{"compound": "diamond cubic silicon(001) surface", "space_group": "Fd-3m", "system": "slab thickness 10.9 Å, H-passivated", "method": "PBE", "theoretical Eg [eV]": 1.25, "experimental value": "bulk Si (diamond, Fd-3m): band gap = 1.11 eV (298 K)"}
{"compound": "Ta4VC5", "space_group": "Immm", "system": "(010) surface, 8.8 Å film", "method": "PBEsol", "theoretical Eg [eV]": 0.00}
{"compound": "Ca₂Sb(100) surface", "space_group": "I4/mmm", "system": "d_slab = 7.1 Å", "method": "PBE", "theoretical Eg [eV]": 0.00}
{"compound": "Cs₂PdI₆(100) surface", "space_group": "I4/mmm", "system": "d_slab = 13.3 Å", "method": "HSE06@PBE", "theoretical Eg [eV]": 1.32}
{"compound": "beta-silicon nitride(0001) surface", "system": "d_slab = 5.9 Å", "method": "PBE", "theoretical Eg [eV]": 2.23, "experimental value": "bulk Si3N4 (amorphous): band gap = 5.0 eV (stoichiometric)"}
{"compound": "alpha-germanium telluride(11-20) surface", "system": "d_slab = 16.6 Å", "method": "HSE06@PBE", "theoretical Eg [eV]": 0.89, "experimental value": "bulk GeTe (R3m): optical gap = 0.5 eV"}
{"compound": "Bi₂Sb₂SeTe₅", "space_group": "Pm", "system": "2D slab, 2-layer", "method": "HSE06@PBE", "theoretical Eg [eV]": 0.77}
{"compound": "Ge₂STe(010) surface", "space_group": "Cm", "system": "d_slab = 16.1 Å", "method": "HSE06", "theoretical Eg [eV]": 1.29}
{"compound": "WMoS₄", "space_group": "Pmmn", "system": "2D slab, 2-layer", "method": "r²SCAN+rVV10", "theoretical Eg [eV]": 1.36, "experimental value": "WMoS4 (alloy, P63/mmc): band gap = 2.2 eV (1 layer, 300 K, scanning tunnelling spectroscopy)"}
{"compound": "InGa₄As₅", "space_group": "I-4", "method": "HSE06+D3(BJ)", "theoretical Eg [eV]": 1.16, "experimental value": "Ga0.8In0.2As (alloy, F-43m): band gap = 1.13 eV (film, 300 K, direct; epitaxial single crystal on (100) GaAs, n = 1e17-1e18 cm-3, electroreflectance)"}
{"compound": "zinc-blende GaAs", "space_group": "F-43m", "system": "(110) surface, 6.1 Å film", "method": "GLLB-SC", "theoretical Eg [eV]": 0.89, "experimental value": "bulk GaAs (F-43m): band gap = 1.42 eV (300 K)"}
{"compound": "indium monotelluride", "space_group": "R3m", "system": "2D slab, 2-layer", "method": "r²SCAN+D3(BJ)", "theoretical Eg [eV]": 1.44, "experimental value": "InTe (P63/mmc): band gap = 1.8 eV (film, 2 layers, scanning tunnelling spectroscopy)"}
{"compound": "LaIn3", "system": "(111) film, about 8 Å thick", "method": "PBEsol", "theoretical Eg [eV]": 0.00}
{"compound": "Ca₂MgPbGe₂", "space_group": "P-4m2", "method": "r2SCAN", "theoretical Eg [eV]": 0.00}
{"compound": "BiSbSTe₂", "space_group": "R3m", "system": "2D slab, 2-layer", "method": "HSE06@PBE", "theoretical Eg [eV]": 0.78}
{"compound": "magnesium telluride(10-10) surface", "space_group": "P6₃mc", "system": "d_slab = 8.0 Å", "method": "PBE", "theoretical Eg [eV]": 1.99, "experimental value": "bulk MgTe (phase not stated): band gap = 3.6 eV"}
{"compound": "thortveitite-type yttrium disilicate(110) surface", "system": "d_slab = 10.7 Å", "method": "HSE06@PBE", "theoretical Eg [eV]": 5.94}
{"compound": "ZrPtGe(110) surface", "space_group": "F-43m", "system": "d_slab = 6.5 Å", "method": "HSE06", "theoretical Eg [eV]": 0.00}
{"compound": "BiAsSe₂Te", "space_group": "R3m", "system": "2D slab, 1L nanosheet", "method": "LDA", "theoretical Eg [eV]": 0.91}
{"compound": "Ru2PtNi", "space_group": "C2/m", "system": "(010) surface, 8.1 Å film", "method": "PW91", "theoretical Eg [eV]": 0.00}
{"compound": "rocksalt barium selenide(001) surface", "system": "d_slab = 13.3 Å", "method": "PBE+D3", "theoretical Eg [eV]": 1.97, "experimental value": "bulk BaSe (Fm-3m): band gap = 3.58 eV"}
{"compound": "rocksalt silver chloride(001) surface", "system": "d_slab = 11.1 Å", "method": "LDA", "theoretical Eg [eV]": 0.82, "experimental value": "bulk AgCl (Fm-3m): band gap = 3.25 eV"}
{"compound": "β-GaS", "space_group": "P63/mmc", "method": "rev-vdW-DF2", "theoretical Eg [eV]": 1.48, "experimental value": "band gap = 2.5 eV"}
{"compound": "Bi₄TeS₃Se₂", "space_group": "P2/m", "method": "r²SCAN+D4", "theoretical Eg [eV]": 0.69}